According to SevenNet-l3i5 (machine-learned potential), Sr2HfNbO6 in P4/mmm has an E_form of -3.04 eV/atom. According to PET-OMat-S (machine-learned potential), PdCoSi in P-62m has an E_form of -0.51 eV/atom. At the DFT (PBE) level, Ba2GaSbO6 in P4/mmm (remark: doubtful: it includes the strain energy of another functional's geometry) shows an E_form of -2.14 eV/atom. At the DFT (PBEsol) level, Sn3CGe2 in I-4m2 shows an E_form of 0.46 eV/atom. At the DFT (PBEsol) level, Sr2Fe2OS2F2 in I4/mmm shows an E_form of -2.08 eV/atom. According to SevenNet-l3i5 (machine-learned potential), Cu2O (red copper oxide) in Cmcm has an E_form of -0.32 eV/atom. Measurements on Cu2O (cuprite, Pn-3m) find a formation enthalpy of -170 kJ/mol. According to DFT (r2SCAN), Li6MoO6 in R-3 has an E_form of -2.19 eV/atom. At the PET-MAD-S 1.6 (machine-learned potential) level, chalcopyrite silver indium ditelluride shows an E_form of -0.38 eV/atom. When it is measured, the formation enthalpy is -115.1 kJ/mol (powder, 298 K, solid-state EMF at 420-489 K).